First-principles data

crystal & symmetry & system & method & remark & result & experiment \\
\hline
UAu$_{4}$ & I4/m & - & r2SCAN & - & volume 20 Å³ per atom & - \\
Bi2MgTiO6 & R3 & - & G₀W₀@r2SCAN (with r2SCAN's spin-orbit coupling added) & - & theoretical least direct gap by G0W0 with spin-orbit coupling 4.11 eV; theoretical excess of the least direct gap over the band gap by G0W0 with spin-orbit coupling 0.10 eV & - \\
MoP2 & Cmc21 & (010) surface & r2SCAN & - & work function 4.9 eV & - \\
XA-type Fe$_{2}$CoSi & - & (110) facet & r2SCAN & - & adsorption energy of H2O by r2SCAN -0.54 eV; adsorption energy of NH3 by r2SCAN -0.87 eV; adsorption energy of H2O less that of NH3 by r2SCAN 0.328 eV & - \\
Mg$_{3}$MoN$_{4}$ & Pmn2$_{1}$ & (110) facet & r2SCAN+rVV10 & - & surface energy 1.4 J/m² & - \\
In$_{2}$SiTe & I$\bar{4}$2d & - & r2SCAN+rVV10 & - & shear modulus 22 GPa; Young's modulus 58 GPa & - \\
SrSbSe$_{2}$F & P4/nmm & interstitial sulfur atom (S$_\text{i}$) & the study of a defect (r2SCAN+rVV10, against HSE06's band edges) & - & defect's formation energy in mid-gap, under the growth that favours it 0.34 eV; interstitial's formation energy in mid-gap, from its element 0.01 eV & - \\
L10 FeNi & - & - & r2SCAN & - & volume 11 Å³ per atom & volume 11.49 Å³/atom (diffraction) \\
CuPtTe4 & P2/m & - & r2SCAN+rVV10 & - & volume 24 Å³ per atom & - \\
Ti$_{2}$TaC$_{2}$ & C2/c & isolated Al impurity & r2SCAN & - & heat of solution of Al 1.39 eV; heat of solution of Al at saturation 2.17 eV; change of volume by one atom of Al -2.6 Å³ & - \\
Sr$_{2}$PdTiO$_{6}$ & R$\bar{3}$ & - & r2SCAN & - & density 5.90 g/cm³; energy above competing phases 4 meV/atom; cohesive energy 5.48 eV/atom & - \\
Sb2TeSe2 & R3m & - & HSE06+D3 & - & theoretical band gap 0.5 eV & - \\
Na2ZnGaF7 & Imma & - & r2SCAN & - & density 3.82 g/cm³; energy above competing phases 8 meV/atom; cohesive energy 4.01 eV/atom & - \\
Co6Ge2Si & Amm2 & dilute Li solute & r2SCAN & - & heat of solution of Li -0.47 eV; heat of solution of Li at saturation 0.01 eV; change of volume by one atom of Li 0.5 Å³ & - \\
Ba$_{2}$CoGe$_{2}$O$_{7}$ & P$\bar{4}$2$_{1}$m & (001) facet & r2SCAN & - & surface energy 0.9 J/m² & - \\
LiTlTe$_{2}$ & I$\bar{4}$2d & - & r2SCAN+rVV10 & - & share of the equilibrium shape on {001} 8 % & - \\
Nd5NiS4 & C2/m & - & r2SCAN & - & bulk modulus 81 GPa & - \\
rock salt LaAs & Fm$\bar{3}$m & (100) facet & r2SCAN+rVV10 & - & work function 3.9 eV & - \\
cubic perovskite CsHgF$_{3}$ & Pm$\bar{3}$m & - & r2SCAN+rVV10 & - & magnetic moment 0.0 μB per atom & - \\
HgZn$_{26}$O$_{27}$ & F$\bar{4}$3m & - & HSE06 & - & theoretical band gap with spin-orbit coupling 2.09 eV; density 5.92 g/cm³; energy above competing phases 25 meV/atom & - \\
Zr3Ru4In & Im-3m & (110) surface & r2SCAN & on the ZrRu side of (110), O next to Zr, H to Ru & barrier to splitting adsorbed H2O in r2SCAN 0.27 eV; transition-state energy for splitting H2O in r2SCAN -0.611 eV & - \\
Cu$_{2}$P$_{7}$ & C2/m & phosphorus-site hafnium (Hf$_\text{P}$) & r2SCAN, against HSE06's band edges & - & defect's donor level, below the conduction-band bottom 0.59 eV; defect's acceptor level, above the valence-band top 1.27 eV; defect's deepest level, from the nearer band edge 0.59 eV & - \\
RbEr(SeO$_{3}$)Cl$_{2}$ & P2$_{1}$/c & - & r2SCAN & - & density 3.95 g/cm³; energy above competing phases -1 meV/atom & - \\
Ni$_{2}$B & I4/mcm & (211) facet, no spin & PBEsol & - & surface energy 2.6 J/m² & - \\
CaGa$_{2}$S$_{4}$ & Cccm & - & HSE06 & - & theoretical band gap 3.8 eV & CaGa2S4 (orthorhombic, Fddd): band gap 4.2 eV \\
Hf$_{3}$AlO & Cmcm & (010) facet & the study of adsorption in BEEF-vdW (on RPBE's structures) & - & spread of the adsorption energy of H over BEEF-vdW's ensemble 0.08 eV & - \\
Cs$_{2}$LiVO$_{4}$ & Cmc2$_{1}$ & - & r2SCAN for the defects, against the other code's G0W0 band edges & - & n-type doping limit below G0W0's conduction-band bottom 0.55 eV & - \\
Chevrel-phase AgMo$_{6}$Se$_{8}$ & - & (10$\bar{1}$1) facet & r2SCAN & - & adsorption energy of H by r2SCAN 0.14 eV; adsorption energy of OH by r2SCAN 0.02 eV; adsorption energy of H less that of OH by r2SCAN 0.12 eV & - \\
Sc$_{2}$CuSe & P4/nmm & - & r2SCAN+rVV10 & - & volume 19 Å³ per atom & - \\
MgCd$_{2}$Se$_{2}$S & Cmc2$_{1}$ & (110) facet & r2SCAN & - & surface energy 0.4 J/m² & - \\
Ca$_{3}$SbBO$_{3}$ & P6$_{3}$/mmc & - & HSE06 & - & theoretical least direct gap 3.24 eV & - \\
Zr$_{36}$Ge$_{17}$BiN$_{18}$ & P$\bar{6}$m2 & - & r2SCAN & - & theoretical band gap 0.0 eV & - \\